Simulation summary

According to SevenNet-0 (machine-learned potential), NbW3 [Immm] (at 2 GPa) has a volume of 16.5 Å³ per atom.
Measurements on HfS3 (monoclinic ZrSe3-type, P21/m) find a smallest direct gap of 2.3 eV (nanostructure, UV-vis-NIR absorption). At the MS2 level, monoclinic hafnium trisulfide (HfS₃) [P2₁/m, no. 11] ([100] axis strained uniaxially by +1%) shows a computed smallest direct gap of 1.353 eV.
According to DFT-LDA, tetragonal WIr [P4/mmm, no. 123] has a formation energy of -0.30 eV per atom.
At the rMS-RPBEl level, ScAgOSe [P4/nmm] shows a mean electron effective mass of 0.25 electron masses.
At the GGA-PBEsol level, Na2ZnSnSe2S2 [C2] (remark: doubtful) shows a hole mass (harmonic mean over directions) of 1.487 m_e.
According to HSE06 hybrid DFT, YAu2Ge2 [I4/mmm] (at 9 GPa) (remark: without LO-TO splitting) has a highest zone-center phonon frequency of 329 cm⁻¹.
As measured, InN (F-43m) has a highest zone-centre phonon of 457 cm⁻¹ (film, Raman scattering). At the HSE06 hybrid DFT level, rock-salt indium(III) nitride (strained +2.25% in shear between [110] and [001]) (remark: without LO-TO splitting) shows a highest zone-center phonon frequency of 280 cm⁻¹.
At the r2SCAN+D3(BJ) level, monoclinic TaWSe₃S [Pm, no. 6] (ε_biax = -0.75% in the (001) plane) shows a volume of 20.2 Å³ per atom.
According to r2SCAN+D3(BJ), rhombohedral YGaSe₃ [R3m, no. 160] has a mean electron effective mass of 0.16 electron masses.
At the r2SCAN meta-GGA level, trigonal ordered Mg₀.₁₂₅Zn₀.₈₇₅S₀.₆₂₅Se₀.₃₇₅ [P3m1, no. 156] shows a hole mass (harmonic mean over directions) of 0.451 m_e.
At the r2SCAN meta-GGA level, monoclinic ordered Cd₀.₅Hg₀.₂₅Zn₀.₂₅Se [Cm, no. 8] (ε_biax = -0.8% in the (001) plane) (remark: without LO-TO splitting) shows a highest zone-center phonon frequency of 208 cm⁻¹.
According to r2SCAN meta-GGA, cubic BaSrZnWO₆ [F4̄3m, no. 216] has a volume of 13.0 Å³ per atom.
At the HSE06 hybrid DFT level, orthorhombic PtCuAl₂ [Cmme, no. 67] shows a computed band gap of 0.00 eV.
At the r2SCAN+rVV10 level, orthorhombic Ni₅Ag [Cmmm, no. 65] shows a density of states within about 0.2 eV of the Fermi level of 1.257 states/eV per atom, a spin polarisation near the Fermi level of -76.97 % and a largest spin moment on one atom of 0.773 μB.
According to optPBE-vdW, tetragonal Fr₂K₂OBr₂ [I4/mmm, no. 139] has a volume of 37.5 Å³ per atom.
Experimentally, Cu2GeSe3 (Cc) has a volume of 21.48 Å³/atom (293 K, diffraction). According to GGA-PBEsol, orthorhombic copper germanium selenide [Imm2, no. 44] has a volume of 21.2 Å³ per atom.
At the HSE06 hybrid DFT level, tetragonal TiCo₂Al₃ [P4/mmm, no. 123] (remark: without LO-TO splitting) shows a highest zone-center phonon frequency of 429 cm⁻¹.
According to HISS, orthorhombic La₃As₂O [Immm, no. 71] (remark: without LO-TO splitting) has a highest zone-center phonon frequency of 226 cm⁻¹.
Experiment gives BeO (hexagonal, P63mc) at ambient pressure a = 2.698, c = 4.38 Å. Experiment gives BeO (α, P63mc) at ambient pressure a density of 3.01 g/cm³. According to r2SCAN meta-GGA, bromellite (beryllia) (at a pressure of 6 GPa) has a lattice constant a of 2.671 Å, a lattice constant c of 4.338 Å, a density of 3.098 g/cm³, a mean distance to the nearest neighbour of 1.631 Å, a shortest distance from O to its first shell of neighbours of 1.631 Å and a longest distance from O to its first shell of neighbours of 1.639 Å.
According to GW (G0W0@r2SCAN), Te2Se [P63mc] (+3% uniaxial strain along [1-100]) has a computed band gap of 0.53 eV.
At the GGA-PBEsol level, trigonal RbPbSbBr₆ [P312, no. 149] (remark: doubtful) shows a hole mass (harmonic mean over directions) of 3.339 m_e.
At the r2SCAN+D3(BJ)-ATM level, cubic Fr₂AgGaF₆ [Fm3̄m, no. 225] (ε_biax = +0.75% in the (111) plane) shows a volume of 17.6 Å³ per atom.
At the MACE-MPA-0 (machine-learned potential) level, trigonal ScSnIO₆ [P312, no. 149] (remark: without LO-TO splitting) shows a highest zone-center phonon frequency of 613 cm⁻¹.
Experimentally, unstrained Cu2ZnSiTe4 (tetragonal, I-42m) has a band gap of 1.47 eV. At the B3LYP level, stannite Cu₂ZnSiTe₄ ([110] axis strained uniaxially by +0.75%) shows a computed smallest direct gap of 1.222 eV, an energy relative to the unstrained cell of 0.332 meV/atom and a uniaxial stress, positive in tension of 0.490 GPa.
According to r2SCAN+D3(BJ)-ATM, rhombohedral CsNa₂LaCl₆ [R3, no. 146] has a formation energy of -2.43 eV per atom.
At the Stillinger-Weber (force field) level, rhombohedral ordered Cd₀.₂Zn₀.₈S₀.₄Te₀.₆ [R3m, no. 160] shows a volume of 25.9 Å³ per atom.
At the GGA-PBEsol level, tetragonal LuMn₂Si₂ [I4/mmm, no. 139] shows a lowest optical phonon at the zone centre (negative if imaginary) of 133.6 cm⁻¹.
At the WC level, CuSnBi [P63mc] (at 1 GPa) shows a density of states within about 0.2 eV of the Fermi level of 0.421 states/eV per atom.
At the r2SCAN meta-GGA level, trigonal PbCdSSe [P3m1, no. 156] shows a lowest optical phonon at the zone centre (negative if imaginary) of 37.68 cm⁻¹, a mean lattice thermal conductivity at 300 K of 2.479 W/(m K), a lattice thermal conductivity across the c axis at 300 K of 2.735 W/(m K) and a mean lattice thermal conductivity at 300 K with a single isotope of each element of 2.499 W/(m K).
At the DFT-LDA level, SrYAgTe3 [Cmcm] shows a hole mass (harmonic mean over directions) of 0.300 m_e.
At the GGA-PBEsol level, CaHgBr2 [R-3m] shows a formation energy of -1.54 eV per atom.
At the PET-OMAD-S (machine-learned potential) level, tetragonal Zn₂PBr [P4̄m2, no. 115] shows an elastic constant C44 of 19.30 GPa, a Poisson's ratio (Hill average) of 0.314, a longitudinal speed of sound in a polycrystal of 4.188 km/s, a transverse speed of sound in a polycrystal of 2.181 km/s and an elastic Debye temperature of 256.5 K.